1. sillimanite (Al2SiO5), neutral missing silicon atom (VSi), 32 atoms/cell: r2SCAN (remark: doubtful) maximum site-projected spin moment 0.852 Bohr magnetons
2. tetragonal HfO2 (100), 5.4 Å thin film: HSE06@PBE ionization energy 6.01 eV
3. Ti2Pt2GeSi (R3m): PBEsol atomic volume 17.0 Å³/atom
4. Na3Bi (Fm-3m): r2SCAN calculated minimum direct band gap 0.246 eV [expt.: Na3Bi (P63/mmc): band gap 0.36 eV (film, 1 layer, 5 K, scanning tunnelling spectroscopy)]
5. GaAl2P3 (11-20) (P3m1), 3.8 Å thin film: LDA surface energy σ 0.87 J m-2
6. Ba2H3NO6 (P-62m): PBE atomic volume 13.9 Å³/atom [expt.: volume 13.09 Å³/atom (150 K, diffraction)]
7. SbPO4 (010) (P21/m), 10.9 Å thin film: PBEsol ionization energy 6.84 eV
8. BN (P-6m2), sheet, 4 layers: rev-vdW-DF2 (remark: doubtful) electron affinity 1.75 eV [expt.: BN (cubic, F-43m): electron affinity -0.3 eV]
9. scheelite-type NaO4I (001), 5.9 Å thin film: PBEsol calculated bandgap energy 2.34 eV
10. Zr3Ni3Sb4 (I-43d), neutral nickel on the zirconium site (NiZr), 40-atom simulation cell, with respect to the elemental phases: PBEsol E_f 3.87 eV
11. SnCuPF (P4/mmm), neutral P vacancy, 32-atom cell, from the pure elements: r2SCAN (remark: doubtful: it includes the strain energy of another functional's geometry) E_f 1.34 eV
12. Li2Ag2Sn2SbAs3 (Fmm2): PET-OMat-S (machine-learned potential) Hill shear modulus 17.12 GPa, polycrystalline Young's modulus (Hill) 45.47 GPa, highest Gamma-point phonon wavenumber of the calculated cell 275.3 cm^-1, excess enthalpy over a mechanical mixture of P-4m2 LiAgSnSb2 and P-4m2 LiAgSnAs2 4.051 meV atom⁻¹
13. Ta2Mo2SSe7 (P3m1), arsenic at the selenium position (AsSe) (site 4 of 7), dopant: As, 14.3%: LDA (remark: doubtful) electronic DOS in a window of about ±0.4 eV centered on the Fermi energy 0.539 states/eV per atom
14. trigonal Te (P3121), (10-11) surface, 19.2 Å film: PET-OMat-S (machine-learned potential) surface energy σ 0.15 J m-2
15. Ca2HfZrS6 (R3): PBE formation energy -1.72 eV/atom
16. TaWO4 (100) (Cmmm), 7.0 Å thin film: PET-MAD-S 1.6 (machine-learned potential) surface energy σ 1.71 J m-2